DFT (PBEsol) predicts that the (001) surface of KF (space group Fm-3m) (10.6 Å film) has a surface energy σ of 0.2 J/m².

DFT (PBE) predicts that MnP-type palladium monosilicide(100) (8.4 Å thick film) has an average nearest-neighbor distance of 2.432 Å, a film thickness (nucleus to nucleus) of 7.407 Å and a shortest interatomic distance d_min of 2.390 Å.

DFT-LDA predicts that the (11-20) facet of BaSi2 (barium disilicide) (space group P6/mmm) (8.1 Å thick film) has a surface energy σ of 0.6 J/m².

DFT (PBE) predicts that the (010) surface of In2GaSb2As (space group Cm) (6.7 Å film) has an average nearest-neighbor distance of 2.628 Å, a film thickness (nucleus to nucleus) of 5.155 Å and a shortest interatomic distance d_min of 2.450 Å.

RPBE predicts that rock-salt indium phosphide(001) (space group Fm-3m) (8.2 Å thick film) has a work function Φ of 4.7 eV. In the lab, InP (zincblende, F-43m) shows a work function of 4.65 eV (5e+15 carriers per cm³, 300 K, n-type, photoemission).

rev-vdW-DF2 gives a 2D slab of PbGeCTe (space group P3m1) (1L) an energy of cleavage of 0.5 J/m².

DFT (PBEsol) gives Zr2Ga(101) (space group I4/mcm) (10.5 Å thick film) a DOS within ~0.2 eV of EF of 1.023 states/eV per atom.

SevenNet-0 (machine-learned potential) gives hexagonal MnNiGe (space group P63/mmc) an atomic volume of 13 Å3/atom.

rVV10 predicts that 1T-tantalum disulfide has a DOS within ~0.2 eV of EF of 0.548 states/eV per atom and a ⟨vF⟩ of 4.898 10⁵ m/s.

SevenNet-l3i5 (machine-learned potential) gives Cd4HgZnSe3Te3 (space group Cm) a formation energy from the elements of -0.5 eV atom⁻¹.

SCAN predicts that a neutral Se vacancy (site 2 of 3) in Sn4S5Se3 (space group Cm) (24-atom cell) has a calculated largest energy gap near the Fermi level of 0.603 eV and a calculated energy gap between occupied and unoccupied states of 0.603 eV. Experiment gives undoped SnS1.25Se0.75 (alloy, P-3m1) an optical gap of 1.71 eV (300 K, piezoreflectance).

DFT (PBEsol) gives ZrTiSi2(100) (space group P21/m) (10.3 Å thick film) a work function Φ of 3.6 eV.

DFT (PBEsol) gives Ga3As2Sb(010) (space group Imm2) (18.5 Å thick film) a surface energy σ of 0.7 J/m².

DFT-LDA gives the (11-20) surface of AgAl3 (space group P-6m2) (13.0 Å film) a work function Φ of 4.2 eV.

GFN1-xTB (tight binding) predicts that a neutral S vacancy in Janus PtSSe (space group P3m1) (27-atom cell) has a DOS within ~0.4 eV of EF of 0.391 states/eV per atom.

PET-OMat-S (machine-learned potential) predicts that a neutral indium-on-zinc antisite defect (In_Zn) in a sheet of ZnIn2S4 (zinc indium sulfide) (28-atom cell, chemical potentials of the pure elements) has an E_form of -0.5 eV.

AM05 gives a neutral indium monovacancy (V_In) (site 1 of 3) in In3Ga2AlN6 (space group P3m1) (periodic cell with 36 atoms) (remark: doubtful: the moment doesn't fit the electron count, so bands are partly filled on this k-mesh) a total magnetization of the cell of 2.853 Bohr magnetons and a largest local spin magnetic moment μ_spin of 0.633 Bohr magnetons.

HSE06@PBE gives the (010) surface of InAl3As4 (space group Cm) (10.2 Å film) a calculated energy band gap of 1.4 eV.

rev-vdW-DF2 gives a 2D slab of Na2ReI6 (space group R-3) (1L) an average nearest-neighbor distance of 2.840 Å, a vertical height h between the lowest and highest atoms of 3.281 Å and a unit-cell edge length a of 7.573 Å.

DFT-LDA predicts that a neutral Sn vacancy (site 2 of 2) in Ag3Cu3Sn2 (space group Pmm2) (under -0.75% of biaxial strain in the (100) plane (on the ordered crystal's own axes), 32-atom cell, from the pure elements) has an E_form of 1.5 eV.

DFT (PBE) gives the (010) surface of WMo (space group Imma) (4.4 Å film) (remark: doubtful) a DOS within ~0.2 eV of EF of 0.977 states/eV per atom.

DFT (PBEsol) predicts that LuAgSe2 (space group P212121) has a calculated energy band gap of 1.0 eV.

DFT (PBE) gives rock-salt lutetium bismuthide(001) (9.3 Å thick film) (remark: doubtful) a DOS within ~0.2 eV of EF of 0.127 states/eV per atom.

DFT (PBEsol) predicts that a neutral W vacancy in WO3 (space group Pm-3m) (32-atom cell, W-rich) has an E_form of 18.8 eV.